Computed values

Measurements on ZrS2 (P-3m1) find a band gap of 1.78 eV (single crystal, optical absorption). At the DD-r2SCANH with spin-orbit coupling level, ZrS2 in No. 164 shows a calculated energy gap of 1.52 eV.
At the hybrid DFT (HSE06) level, CsLaTiO4 in P21 shows an average volume per atom of 21.9 Å³ per atom.